Computed values

Compound; Symmetry; Case; Functional; Remark; Calculated band gap E_g [eV]; lab value
ordered Hf₀.₅Zr₀.₅O₂; Cmmm, orthorhombic; +1.5% biaxial strain in the (001) plane, other dimensions held; HSE06; -; 5.09; -
ordered Mg₀.₅Zn₀.₅O; P3m1, trigonal; -; HSE06@PBE; -; 3.47; Mg0.5Zn0.5O (alloy): band gap = 4.5 eV (film, metastable solid solution)
ordered Hf₀.₇₅Zr₀.₂₅Se₂; -; ultrathin sheet, +1.5% biaxial strain in its plane; r2SCAN; -; 1.14; -
intermetallic Li₄AgInSn₂; R3̄m, rhombohedral; +1.5% uniaxial strain along [11-20], other dimensions held; LDA; -; 0.00; -
BiHfSrKO₆; F4̄3m, cubic; +2.25% biaxial strain in the (001) plane, other dimensions held; PBEsol; doubtful; 1.25; -
W₂TiReS₈ (tungsten titanium rhenium sulfide); P3m1, trigonal; +1% uniaxial strain along [11-20]; PBE+D3(BJ); -; 0.00; -
MgCdSn₂O₆ (magnesium cadmium tin oxide); R3, rhombohedral; +0.75% biaxial strain in the (10-10) plane; HSE06@PBE; -; 3.29; -
intermetallic SrBi₃; Pm3̄m, cubic; -; PBEsol; -; 0.00; band gap = 0 eV (a metal, no gap)
ordered CdSe₀.₅Te₀.₅; Cm, monoclinic; +2% biaxial strain in the (001) plane; r2SCAN; -; 0.84; -
chalcopyrite MgSiAs2; I-42d; -; r2SCAN; -; 1.52; band gap = 1.83 eV
SnPb₂GeF₈; P4mm, tetragonal; -; PBE0@PBE; -; 5.25; -
InAl3N4; P3m1; -; GW (G₀W₀@PBEsol); -; 2.46; -